Calculated properties

Crystal	Symmetry	System	Functional	Result	measured
MoPt3	R-3m	-	r2SCAN	K0 270 GPa	-
B1 yttrium monoselenide	-	+0.8% [001] uniaxial strain	LDA	mean atomic volume 23 A^3/atom	unstrained YSe (Fm-3m): volume = 23.19 Å³/atom (diffraction)